CaPt₄Si₄ (space group I4/m); DFT (PBE); cell volume per atom 20.3 Å3/atom
Os₂Si₂Y (space group I4/mmm); DFT (r2SCAN); cell volume per atom 16.7 Å3/atom
F₇NNbTa (space group Ima2); r2SCAN+D4; cell volume per atom 14.7 Å3/atom
Al₂₀Mn₂Th (space group Fd3̄m); DFT (r2SCAN); cell volume per atom 16.3 Å3/atom
D023 zirconium trialuminide (space group I4/mmm); DFT (r2SCAN); cell volume per atom 17.2 Å3/atom; vs measured: volume 17.26 Å³/atom (diffraction)
Cl₅CuLi₄ (space group P6₃mc); r2SCAN+rVV10; cell volume per atom 19.8 Å3/atom
BiSbS2I2 (space group Pmn21); r2SCAN+rVV10; cell volume per atom 30.5 Å3/atom
Ga₂PtSe₄ (space group P2/m); r2SCAN+rVV10; cell volume per atom 23.6 Å3/atom
N₂NaNb (space group R3̄m); r2SCAN+rVV10; cell volume per atom 11.8 Å3/atom
Bi₂I₂Mg (space group R3̄m); r2SCAN+rVV10; cell volume per atom 36.1 Å3/atom
TlCu2TaS4 (space group Ama2); r2SCAN+rVV10; cell volume per atom 22.6 Å3/atom; vs measured: volume 23.07 Å³/atom (diffraction)
K4HfWP4 (space group I222); r2SCAN+rVV10; cell volume per atom 29.4 Å3/atom
Lu₄Nb₂O₁₁ (space group R32); DFT (r2SCAN); cell volume per atom 14.2 Å3/atom
As₉Be (space group P3m1); DFT (r2SCAN); cell volume per atom 22.1 Å3/atom
SnZr₂ (space group P6₃/mmc); DFT (r2SCAN); cell volume per atom 22.1 Å3/atom
CdPb₂Sn₂Te₅ (space group R3̄m); r2SCAN+rVV10; cell volume per atom 31.8 Å3/atom
Cs₂STe₂ (space group Cc); r2SCAN+rVV10; cell volume per atom 40.3 Å3/atom
lutetium arsenate (space group Cmcm); DFT (r2SCAN); cell volume per atom 14.1 Å3/atom; vs measured: LuAsO4 (I41/amd): volume 12.53 Å³/atom (diffraction)
CeGaNi₄ (space group Cmmm); DFT (r2SCAN); cell volume per atom 14.0 Å3/atom
SrPbMgS4 (space group I-4); DFT (r2SCAN); cell volume per atom 26.7 Å3/atom
Pb₄Pt (space group P4/nbm); DFT (r2SCAN); cell volume per atom 27.6 Å3/atom; vs measured: volume 26.55 Å³/atom (diffraction)
bismuth antimonide (space group Fm3̄m); DFT (PBEsol); cell volume per atom 31.2 Å3/atom
Cl₆Cs₂Ni (space group Fm3̄m); r2SCAN+rVV10; cell volume per atom 28.1 Å3/atom
AlInPd₂ (space group Fm3̄m); DFT (r2SCAN); cell volume per atom 15.9 Å3/atom
Na3BO3 (space group Cmc21); DFT (PBEsol); cell volume per atom 12.0 Å3/atom; vs measured: Na3BO3 (P21/c): volume 12.18 Å³/atom (diffraction)
InTiTaO6 (space group P42); DFT (r2SCAN); cell volume per atom 11.6 Å3/atom
CeInRh (space group P6̄2m); DFT (PBEsol); cell volume per atom 21.1 Å3/atom
LaPtC (space group P4/mmm); DFT (r2SCAN); cell volume per atom 19.6 Å3/atom
CdZnGe2O6 (space group R3); hybrid DFT (HSE06); cell volume per atom 10.6 Å3/atom
TeBr2Cl2 (space group I-42m); r2SCAN+rVV10; cell volume per atom 31.6 Å3/atom
GaOs₂Ta (space group Fm3̄m); r2SCAN+rVV10; cell volume per atom 14.8 Å3/atom
thorium trichloride (space group P6₃/m); hybrid DFT (HSE06); cell volume per atom 29.0 Å3/atom